NiAs-type NbS (P6₃/mmc, #194), +1.5% uniaxial deformation along [1-100]
functional: LDA
DOS within ~0.2 eV of E_F: 0.681 states/eV per atom
Fermi-surface average of v_F: 5.072 10⁵ m/s

rhombohedral La-Zn-Ag-In compound La₄ZnAg₂In (R-3m, #166)
functional: r²SCAN
calculated bandgap: 0.00 eV

tetragonal CuAlSiO₄ (I-4, #82)
functional: RPA@r2SCAN
remark: doubtful: it includes the strain energy of another functional's geometry
formation energy per atom: -2.55 eV/atom

triclinic C₆H₂B₂Cl₂Te₄ (P-1, #2), under 2 GPa pressure
functional: GW (G0W0 from PBEsol)
calculated minimum vertical band gap: 3.112 eV

tetragonal Nb-Mn compound Nb₃Mn (P4/nmm, #129)
functional: HSE12
remark: not the ground state; doubtful
volume per atom: 17.8 Å^3/atom

CsCaSbCl6 (P312), +1% biaxial strain in the (0001) plane
functional: DD-r2SCANH
calculated minimum vertical band gap: 5.982 eV
median ħω of optical transitions: 10.76 eV

CIN (Pmmn), at 1.5 GPa
functional: optB88-vdW
remark: without LO-TO splitting
highest-frequency Γ mode without LO–TO splitting: 2185 cm⁻¹
experimental value: CIN (R3m) at ambient pressure: highest zone-centre phonon = 2172 cm⁻¹ (78 K, Raman)

rhombohedral SrVF₆ (strontium vanadium fluoride) (R-3m, #166), keeping the BaVF₆ lattice
functional: GGA-PBEsol
magnetization M: 0.12 μ_B/atom